First-principles data

We ran QSGW on PbGe3Te4 [No. 160] (pressure: 1 GPa) and found that its calculated smallest direct gap is 1.001 eV and its median energy of the optical transitions is 2.398 eV.
When 21R-SiC [R3m] (+4.5% shear strain between [1-100] and [0001]) is calculated with r²SCAN, the mean distance to the nearest neighbour is 1.872 Å, the shortest distance from C to its first shell of neighbours is 1.869 Å and the longest distance from C to its first shell of neighbours is 1.906 Å.
We ran PET-MAD-S 1.6 (machine-learned potential) on Mo4GaGeC2 [No. 187] and found that its volume is 13.3 Å³/atom.
When Au6CdPb [No. 25] is calculated with HSE06, the density of states within about 0.2 eV of the Fermi level is 0.295 states/eV per atom, the shear modulus (Hill average) is 14.56 GPa, the Young's modulus (Hill average) is 41.38 GPa, the Poisson's ratio (Hill average) is 0.421, the longitudinal speed of sound in a polycrystal is 2.572 km/s and the transverse speed of sound in a polycrystal is 0.950 km/s.
When Ni2AuIn [No. 221] is calculated with MGGAC, the density of states within about 0.4 eV of the Fermi level is 0.563 states/eV per atom.
We ran PBEsol on Cs3RbPd2H4 [No. 38] and found that its calculated smallest direct gap is 1.109 eV.
We ran r²SCAN on thortveitite-type scandium pyrogermanate (pressure: 9 GPa) and found that its volume is 11.9 Å³/atom.
We ran PBEsol on NaSrRhF6 [No. 149] (+1.6% isotropic strain within the (0001) plane) and found that its calculated band gap is 2.02 eV.
When Ca2Cu2AsSb [No. 40] is calculated with PET-OMAD-S (machine-learned potential), the energy of formation is -0.74 eV/atom.
When Ge7Si4C3 [R3m] is calculated with PET-OMat-S (machine-learned potential), the volume is 17.5 Å³/atom.
When HgPbZn2S3Se [No. 8] is calculated with vdW-DF-cx, the calculated band gap is 1.22 eV.
When Pt6Ni5Si [No. 65] is calculated with r²SCAN, the net moment is 0.46 μB/atom.
We ran rVV10 on C6H4ClNO2 [No. 1] (pressure: 2 GPa) and found that its volume is 9.9 Å³/atom. In the lab, C6H4ClNO2 (P1) at ambient pressure shows a volume of 11.08 Å³/atom (90 K, diffraction).
We ran MACE-MPA-0+D3(BJ) (machine-learned potential) on LuInCl6 [No. 15] and found that its energy of formation is -1.92 eV/atom.
We ran PBEsol on ScAuSn [P-6m2] and found that its calculated band gap is 0.00 eV.
When LaY2Co2B2O3 [I4/mmm] is calculated with PBEsol+DMFT, the largest lasting moment of a d shell in the paramagnet is 0.080 μB, the largest instantaneous moment of a d shell is 1.341 μB and the mass enhancement of the quasiparticles is 1.101.
We ran r2SCAN+rVV10 on MgRePd6 [No. 107] (remark: doubtful: it includes the strain energy of another functional's geometry) and found that its energy of formation is -0.14 eV/atom.
We ran MACE-MPA-0 (machine-learned potential) on NbPt7 [No. 225] and found that its lowest optical phonon at the zone centre (negative if imaginary) is 60.26 cm⁻¹.
We ran rev-vdW-DF2 on CaNi2Sb2O4Se2 [No. 139] (+2.4% uniaxial strain parallel to [110]) and found that its density of states within about 0.4 eV of the Fermi level is 0.493 states/eV per atom, its energy relative to the unstrained cell is 4.158 meV/atom and its uniaxial stress, positive in tension is 3.458 GPa.
When bismuth sodium titanate (NaBiTi2O6) [No. 99] is calculated with HSE06, the transverse speed of sound in a polycrystal is 2.424 km/s and the elastic Debye temperature is 343.7 K.
We ran r²SCAN on RuIr3O8 [No. 71] (-3% isotropic strain within the (100) plane) and found that its longest distance from Ir to its first shell of neighbours is 1.993 Å and its strain normal to the (100) plane is 1.916 %.
We ran HSE06 on In4BiS3 [No. 139] and found that its density of states within about 0.2 eV of the Fermi level is 0.307 states/eV per atom.
We ran HSE06 on Ni12AlP3 [No. 123] (+0.8% isotropic strain within the (100) plane) and found that its calculated band gap is 0.00 eV.
When RbKSc2P2O [No. 107] is calculated with HSE06 (remark: doubtful: it includes the strain energy of another functional's geometry), the energy of formation is -1.62 eV/atom.
We ran BEEF-vdW on NbTiN [P4/nmm] (remark: without LO-TO splitting) and found that its top optical phonon is 579 cm-1.
When Rb3VTe4 [No. 217] (fixed K3VTe4 cell) is calculated with GW (G₀W₀@r2SCAN), the calculated smallest direct gap is 2.090 eV.
When seifertite (SiO2) [Pbcn] is calculated with G0W0+BSE, the refractive index at 589 nm with excitons is 1.782. Measurements on SiO2 (amorphous) find a refractive index of 1.46 (infrared).
We ran r²SCAN on Mo2Cr3Fe [No. 166] (fixed Nb2Cr3Fe cell) and found that its density of states within about 0.2 eV of the Fermi level is 0.979 states/eV per atom, its spin polarisation near the Fermi level is -33.38 % and its largest spin moment on one atom is 2.658 μB.
When Ga7AlS8 [P3m1] is calculated with DD-RSH-CAM, the calculated smallest direct gap is 3.204 eV.
When Hf2MoPb [No. 123] is calculated with PBEsol (remark: without LO-TO splitting), the top optical phonon is 189 cm-1.
When W5V3 [No. 65] is calculated with MACE-MPA-0 (machine-learned potential), the bulk modulus is 314 GPa.
We ran PET-OMat-S (machine-learned potential) on MnPd11 [Immm] (-0.8% biaxial strain in the (001) plane) (remark: not the ground state) and found that its volume is 15.1 Å³/atom.